La3 O6 Sc1 (space group Amm2, orthorhombic), (010) slab, d_slab = 14.0 Å; HSE06; average nearest-neighbor distance: 2.168 Å; film thickness (nucleus to nucleus): 12.72 Å; shortest interatomic contact: 1.858 Å
Bi1 Ca1 O4 Sb1 (space group C2/m, monoclinic); optB88-vdW; electron effective mass m*: 0.68 m_0
In1 Ir1 Mg2 O6 (space group R3, rhombohedral), neutral interstitial Ir (Ir_i), 40 atoms/cell; HISS (remark: not the ground state); calculated HOMO-LUMO gap: 1.323 eV; net spin magnetisation per cell: 3 Bohr magnetons; largest local magnetic moment (spin contribution): 0.629 Bohr magnetons
In5 La4 Y1 (space group P4/mmm, tetragonal), (101) slab, d_slab = 11.2 Å; rev-vdW-DF2; work function Φ: 3.41 eV
Ir1 Ta1 (space group Pmma, orthorhombic); HSE03; electronic density of states near the Fermi level (within about 0.4 eV): 0.652 states/eV per atom
V1 W1 (space group Imma, orthorhombic), (001) slab, d_slab = 17.4 Å; PBEsol; surface energy γ: 3.22 J/m²
Cs2CdNiF6 (space group Fm-3m); PBEsol (remark: not the ground state); E_f: -2.28 eV/atom
SnGeSb4Te8 (space group Pm), sheet, 2 layers; PBEsol+D3 (remark: doubtful); work function Φ: 5.18 eV
Sr3CaO4 (space group Pm-3m); PBEsol; reciprocal of the direction-averaged inverse hole effective mass: 0.829 m_0; shear modulus (VRH average): 63.42 GPa; polycrystalline Young's modulus (Hill): 156.5 GPa; elastic stiffness constant C11: 193.9 GPa; elastic stiffness constant C12: 49.92 GPa; elastic stiffness constant C44: 58.28 GPa
Ge1 Ir4 Sb3 Sr2 (space group P-4m2, tetragonal), neutral antisite Ge on the Ir sublattice (GeIr) (site 3 of 3), 30 atoms/cell; SOGGA; electronic density of states near the Fermi level (within about 0.4 eV): 0.550 states/eV per atom
F4 O2 Rb2 Te1 (space group I4/m, tetragonal), neutral Rb vacancy (VRb), 36-atom host supercell, chemical potentials taken from the elemental phases; SevenNet-0 (machine-learned potential); energy of formation: 4.22 eV
Se1 Te2 Zn3 (space group Cc, monoclinic); HSE06; calculated band gap Eg: 2.08 eV
B1 F6 In1 Sr1 (space group P1, triclinic); HSE06; calculated band gap Eg: 3.85 eV
Al6 As3 Ga12 N13 O2 (space group P3, trigonal), pair in the far arrangement; HSEsol; electronic density of states near the Fermi level (within about 0.4 eV): 0.073 states/eV per atom
I1 N1 U1 (space group P4/nmm, tetragonal); rVV10; largest local magnetic moment (spin contribution): 1.594 Bohr magnetons
K1 Na1 O6 Ta2 (space group P4/mmm, tetragonal); SevenNet-0 (machine-learned potential); volume per atom: 12.9 A^3/atom
Ga6PAs5 (space group Cm); r2SCAN; lattice parameter a: 6.894 Å; b: 11.94 Å; c-axis lattice parameter: 6.893 Å; volumetric mass density: 5.114 g/cm³; average nearest-neighbor distance: 2.414 Å; lattice parameter β (conventional cell): 109.5 deg
Hf1 Nb2 P1 (space group Cmcm, orthorhombic); PBEsol; volume per atom: 17.0 A^3/atom
V3 W1 (space group Fm-3m, cubic), (110) slab, d_slab = 6.4 Å; r2SCAN+SOC; electronic density of states near the Fermi level (within about 0.2 eV): 1.349 states/eV per atom
TaW3S4Se4 (space group Imm2), neutral W vacancy (next to 4 S and 2 Se), 24-atom cell, from the pure elements; r2SCAN (remark: doubtful: it includes the strain energy of another functional's geometry); energy of formation: 4.36 eV
ilmenite-type ZnSnO3 (space group R-3); HSE06; calculated band gap Eg: 3.42 eV [experimental value: optical gap = 3.7 eV (at an unstated temperature, by optical absorption)]
Al1 B6 N7 (space group C2, monoclinic), neutral N vacancy (VN) (site 3 of 4), 56 atoms/cell; HSE06; average outward movement of the atoms coordinating the defect site: 0.053 Å; largest displacement magnitude among host-lattice atoms: 0.131 Å
ordered In0.6Al0.4P (space group C2/m, monoclinic), (100) slab, d_slab = 16.2 Å; HSE06 (remark: doubtful); work function Φ: 4.95 eV
Cd1 Ir7 (space group Immm, orthorhombic); r2SCAN; electronic density of states near the Fermi level (within about 0.4 eV): 0.865 states/eV per atom
Co4 Mg1 Sn6 (space group I-42m, tetragonal); r2SCAN; volume per atom: 18.4 A^3/atom
Ca1 Hf2 Ir2 (space group I4/mmm, tetragonal); PBEsol; compression modulus: 132 GPa
N2 Ti4 Zn1 (space group Cmcm, orthorhombic), neutral interstitial O atom (O_i), 42-atom host supercell, chemical potentials taken from the elemental phases; r2SCAN+D3(BJ); energy of formation: -3.14 eV
Al1 As2 In3 P2 (space group Fmm2, orthorhombic); r2SCAN; compression modulus: 68 GPa
P1 Sb1 Sn1 Zn1 (space group Cc, monoclinic), (010) slab, d_slab = 8.4 Å; HSE06; calculated minimum vertical band gap: 1.381 eV
Fe7 Ni1 (space group I4/mmm, tetragonal), neutral Fe vacancy (VFe) (site 1 of 3), 32 atoms/cell; PBEsol; electronic density of states near the Fermi level (within about 0.4 eV): 1.045 states/eV per atom; spin polarization near the Fermi level: -11.41 %; net spin magnetisation per cell: 68.33 Bohr magnetons; largest local magnetic moment (spin contribution): 2.615 Bohr magnetons
Al2 Cu1 Pd6 (space group Fmmm, orthorhombic), (100) slab, d_slab = 8.0 Å; BLYP; work function Φ: 4.29 eV
tetragonal CsSrCl3, (100) slab, d_slab = 15.5 Å; MS1; surface energy γ: 0.24 J/m²